DFT results

## BaCu(112̄0) surface (#166), d_slab = 6.6 Å
SG4 results
E_vac − E_F: 2.4 eV
lab value: BaCu (P63/mmc): work function = 2.5 eV

## AgAl(100) surface (#12), d_slab = 4.1 Å
vdW-DF-C09 results
E_vac − E_F: 4.2 eV

## La₃NTeSe(010) surface (#11), d_slab = 6.3 Å
PBEsol results
E_vac − E_F: 2.8 eV

## WAs(110) surface (#109), d_slab = 7.1 Å
LDA results
E_vac − E_F: 4.8 eV